Calculated properties

formula & space group & case & lab value & method & remark & result \\
\hline
CsFeF$_4$ & P4/nmm & rubidium substitutional on cesium (site 2 of 2), 1 in 4 & - & PBEsol+DMFT & not the ground state & largest long-lived d-shell local moment in the paramagnetic state 4.800 Bohr magnetons; maximum equal-time d-shell moment 4.818 Bohr magnetons \\
BaAu$_2$InSn (110) surface & P4/nmm & 4.9 Å film & - & r²SCAN & - & electronic density of states near the Fermi level (within about 0.2 eV) 0.639 states/eV per atom \\
Ga4BAs3Sb2 & R3m & (11-20) surface, 6.0 Å film & - & PBEsol & doubtful & work function Φ 4.88 eV \\
Ti4AlSiC2 & P-6m2 & (11-20) surface, 4.5 Å film & - & PET-OMat-S (machine-learned potential) & - & surface formation energy 2.29 J/m2 \\
Sc$_2$Ni$_2$Si & Immm & gallium substitutional on silicon, 25% Ga & - & HSE06 & - & electronic density of states near the Fermi level (within about 0.4 eV) 0.460 states/eV per atom \\
Ca$_3$Mg$_4$ (0001) surface & P6$_3$/m & 5.4 Å film & - & PBEsol & - & surface formation energy 0.59 J/m2 \\
Sr$_2$RhGa & R3m & tin substitutional on gallium, 1 in 7 & - & r2SCAN+SOC & doubtful: it includes the strain energy of another functional's geometry & substitution energy E$_{sub}$ 0.21 eV \\
MgCd$_7$O$_8$ & P3m1 & copper substitutional on cadmium (site 1 of 3), 7.14% Cu & - & r²SCAN & - & computed E$_{gap}$ (HOMO-LUMO) 0.000 eV \\
beta-cristobalite-type GeO$_2$ & I$\bar{4}$2d & - & - & mBJ & - & median optical transition energy 13.78 eV \\
InNbO$_4$ & C2 & - & InNbO4 (P2/c): volume 11.96 Å³/atom (diffraction) & MACE-MPA-0 (machine-learned potential) & - & V/N 12.7 Å^3/atom \\
Zr$_2$MoSi$_6$ (001) surface & C222 & 6.7 Å film & - & PBEsol+DMFT & - & computed bandgap 0.00 eV \\
Na$_3$LuCl$_6$ & R$\bar{3}$ & neutral chlorine interstitial, 30-atom cell, from the pure elements & - & PBEsol & doubtful: the cells may differ in a second way, such as a distortion that only some of them made, so their differences needn't come from the stated change & ΔE$_f$ 0.64 eV \\
SrCaB$_4$C$_4$ & I422 & - & - & GW (G0W0@HSE06) & - & computed bandgap 1.21 eV \\
Ca$_3$PBr$_3$ & Pm$\bar{3}$m & - & - & TM & - & heat of formation -1.94 eV/atom \\
Pd$_2$Au$_2$Cu & C2/m & - & - & PBEsol & - & heat of formation -0.09 eV/atom \\
LuAlH$_4$F$_2$ & I4/mmm & - & - & mTASK & - & m$_e$* 0.93 m_0 \\
Zr$_2$PtNi$_2$ & P4/mbm & - & - & PBEsol & - & heat of formation -0.73 eV/atom \\
WMoS$_4$ & P$\bar{6}$m2 & bismuth substitutional on sulfur (next to 3 Mo), 1 in 16 & - & r2SCAN+rVV10 & - & net spin magnetization integrated over the cell 0.997 Bohr magnetons; largest local magnetic moment (spin contribution) 0.187 Bohr magnetons \\
TiRuRhAl & F$\bar{4}$3m & silicon substitutional on aluminum, 1 in 8 & - & r²SCAN & - & lattice constant a 6.040 Å; avg. dopant–NN distance (8 neighbors) 2.588 Å; relative change in volume per atom -0.391 % \\
Ga$_2$Te$_5$ & I4/m & lead substitutional on gallium, 1 in 16 & - & HSE06 & - & substitution energy E$_{sub}$ 1.16 eV \\
CdS & Cm & - & CdS (wurtzite, zincblende): hole mass 0.8 m_e (300 K) & r²SCAN & - & hole eff. mass (directional harmonic avg.) 0.370 m_0 \\
Hf$_5$RuRh$_4$ & - & (110) surface slab, about 9 Å thick, with Ni for the outermost Rh & - & HISS & - & work function Φ 3.88 eV \\
2H-NbS2 & P63/mmc & - & - & vdW-DF3-opt1 & - & electronic density of states near the Fermi level (within about 0.4 eV) 0.719 states/eV per atom \\
CrN & P63/mmc & (11-20) surface, 5.3 Å film & - & PBEsol & - & magnetic moment 0.23 μ_B/atom \\
SnGe$_3$Se$_3$Te & R3m & - & - & r²SCAN & - & hole eff. mass (directional harmonic avg.) 0.369 m_0 \\
Y$_2$Sc$_3$In$_3$N$_8$ & Cmm2 & - & - & DD-PBE0 & - & computed largest eigenvalue gap in the neighborhood of the Fermi level 2.189 eV; computed E$_{gap}$ (HOMO-LUMO) 2.189 eV \\
UAsS & P4/nmm & neutral hydrogen interstitial, 24-atom cell & - & r²SCAN & - & electronic density of states near the Fermi level (within about 0.4 eV) 0.788 states/eV per atom; spin polarization near the Fermi level 82.44 %; net spin magnetization integrated over the cell 20.7 Bohr magnetons; largest local magnetic moment (spin contribution) 2.525 Bohr magnetons \\
rhombohedral Ni$_3$C & - & aluminum substitutional on nickel, 16.7% Al & - & r²SCAN & - & electronic density of states near the Fermi level (within about 0.4 eV) 0.365 states/eV per atom \\
Hf$_2$Al & I4/mcm & silicon substitutional on aluminum, 12.5% Si & - & mBEEF & - & electronic density of states near the Fermi level (within about 0.4 eV) 0.962 states/eV per atom \\
Ge$_2$Sb$_4$STe$_7$ & Pm & atomically thin sheet, 2 layers & - & r2SCAN+rVV10 & - & cleavage energy 0.39 J/m2 \\
InAl3P2Sb2 & R3m & (11-20) surface, 10.5 Å film & - & HSE06 & - & ionization energy 5.44 eV \\
MgIn$_2$Ga$_9$ & P4/mmm & germanium substitutional on indium, 1 in 8 & - & r²SCAN & doubtful: it relaxed to a cell whose proportions differ from the given one's by over 8% & substitution energy E$_{sub}$ -0.23 eV \\